Calculated properties

half-Heusler CePdBi (110) (12.1 Å thick) was studied in PET-OMat-S (machine-learned potential), where its surface energy equals 0.73 J m⁻².

Within r²SCAN+rVV10, neutral V_Te (site 1 of 3) in ordered Bi2Se1.5Te1.5 (Cm) (30 atoms per supercell) is found to have a calculated largest eigenvalue gap in the neighborhood of the Fermi level of 0.287 eV and a calculated highest occupied to lowest unoccupied eigenvalue gap of 0.287 eV.

Within MACE-MPA-0 (machine-learned potential), Sc2PdPtSb2 (P-4m2) is found to have a volume per atom of 21.6 Å^3/atom.

Within DFT-LDA, Ga_Pb in β-PbO (Pbcm) (substituted fraction x = 1/16) is found to have a calculated highest occupied to lowest unoccupied eigenvalue gap of 0.393 eV.

ordered Si0.5Ge0.5SSe (P1) was studied in PET-OMAD-S+D3(BJ) (machine-learned potential), where its volume per atom equals 22.4 Å^3/atom.

w-BN (11-20) (P6_3mc) (7.6 Å thick) was studied in HSE06@PBE, where its calculated minimum direct band gap equals 5.739 eV. Experiment gives BN (hexagonal (layered), P63/mmc) a smallest direct gap of 6.42 eV (film, 300 K, photocurrent excitation spectroscopy).

Neutral Ga_As (site 1 of 2) in Ga3PAs2 (P3m1) (in-plane biaxial strain of +0.5%, (0001) orientation (pseudocubic {111}), 24-atom simulation cell, elemental phases as reference) was studied in r2SCAN meta-GGA (remark: doubtful: it includes the strain energy of another functional's geometry), where its formation energy equals 2.02 eV.

The (110) surface of Rb2ClBr (P4/mmm) (14.5 Å film) was studied in DFT (PBEsol), where its calculated energy band gap equals 4.02 eV.

rock-salt SnSe (001) (Fm-3m) (9.1 Å thick) was studied in DFT (PBE), where its surface energy equals 0.21 J m⁻².

Within DFT (PBE), AgAl (11-20) (P-6m2) (5.9 Å thick) is found to have an E_vac − E_F of 4.07 eV.

A neutral Al-on-Co antisite in Co4Al3Fe (Im-3m) (32-atom cell) was studied in DFT (PBE), where its average outward movement of the atoms coordinating the defect site equals 0.077 Å and its displacement d_max of the most displaced host atom equals 0.105 Å.

Within DFT (PBEsol), N_O in quartz-type GeO2 (with 16.7% nitrogen) is found to have a total magnetic moment per cell of 1 Bohr magnetons.

Rh2SbSe8 (P-1) was studied in DFT (PBEsol), where its average distance d_avg from Sb to the 6 nearest atoms equals 2.857 Å.

Mg2SnSiN4 (I-4) was studied in PBE0, where its calculated largest eigenvalue gap in the neighborhood of the Fermi level equals 4.157 eV and its calculated highest occupied to lowest unoccupied eigenvalue gap equals 4.157 eV.

A 2D slab of GeBi2S2Te2 (R3m) (1L) was studied in rev-vdW-DF2 (remark: doubtful), where its valence band maximum below the vacuum level equals 5.51 eV.

Within DFT (PBEsol), As_Si (site 5 of 9) in ordered Ge0.1Si0.9 (R3m) (substituted fraction x = 1/36) is found to have a substitution energy E_sub of 0.33 eV.